First-principles data

formula & space group & system & method & result & measured \\
\hline
hexagonal MnFeP & P-62m & - & rMS-RPBEl & N(E) within ~0.4 eV of E$_F$ 0.405 states/eV per atom; spin polarization near the Fermi level -30.09 %; largest atomic spin magnetic moment 3.092 Bohr magnetons & MnFeP (Pnma): ordered moment 2.6 μB (for Mn) \\
L21 AlCo$_2$Ti & - & substitutional vanadium on the Co site, 1 in 16 & PBEsol & N(E) within ~0.4 eV of E$_F$ 0.668 states/eV per atom; spin polarization near the Fermi level 12.35 %; net spin magnetic moment per cell 9.418 Bohr magnetons; largest atomic spin magnetic moment 1.675 Bohr magnetons & - \\
W$_2$Ru$_3$Co$_3$ intermetallic & #187 & substitutional Mo on the W site (site 2 of 2), 1 in 6 & r2SCAN & N(E) within ~0.4 eV of E$_F$ 0.818 states/eV per atom & - \\
B2 CoGa & #221 & - & r2SCAN & N(E) within ~0.4 eV of E$_F$ 0.578 states/eV per atom & - \\